At the PBE level, VFeSb (F-43m) (on the lattice of NbFeSb) shows a lowest optical phonon at the zone centre (negative if imaginary) of 171.4 cm⁻¹. At the PBE level, ordered Hf0.5Ti0.5W2 (No. 216) shows a volume of 17.9 Å³/atom. According to PET-MAD-S 1.6 (machine-learned potential), AlGaInP3 (No. 8) (ε_[010] = +0.5%, uniaxial) has an energy relative to the unstrained cell of 0.170 meV/atom and a uniaxial stress, positive in tension of 0.513 GPa. At the EAM (force field) level, AgCo (No. 10) shows a bulk modulus of 153 GPa. According to PBE, IrNi3Ge2Si2 (Pm) (+2% biaxial strain in the (001) plane) has a lattice constant a of 5.453 Å, a lattice constant b of 3.508 Å, a lattice constant c of 5.798 Å, a density of 8.528 g/cm³, a mean distance to the nearest neighbour of 2.357 Å and a shortest distance from Si to its first shell of neighbours of 2.307 Å. According to CHGNet 0.3.0 (machine-learned potential), ordered Mg0.5Zn0.5Cu3 (No. 123) (-1.6% (110) biaxial strain) has an energy relative to the unstrained cell of 2.799 meV/atom and a mean in-plane stress, positive in tension of -2.107 GPa. According to r2SCAN, SiTh (No. 194) (ε_[0001] = +1.5%, uniaxial) (remark: without LO-TO splitting) has a highest zone-center phonon frequency of 257 cm-1. At the PBEsol level, CdSe4Y2 (No. 156) (75% unlike-species pairs, P3m1 ordering) shows a density of 4.434 g/cm³, a mean distance to the nearest neighbour of 2.649 Å, a lattice constant a of 4.745 Å and a lattice constant c of 23.29 Å. According to PBEsol0, In5P2As3 (Imm2) (-1% biaxial strain in the (010) plane) has a calculated band gap of 0.97 eV. When In5P2As3 (alloy, F-43m) is measured, the band gap is 0.79 eV (film, 77 K, photoluminescence). According to revPBE, As2EuKPt2 (No. 164) has a net magnetic moment of 1.09 μB/atom. According to PBE, N7Ti4Zr3 (No. 12) (uniaxially strained by +1.6% along [001], zero transverse strain) has a calculated band gap of 0.00 eV. According to MACE-MPA-0 (machine-learned potential), ordered PdNiSi0.5Ge1.5 (No. 6) has a bulk modulus of 125 GPa.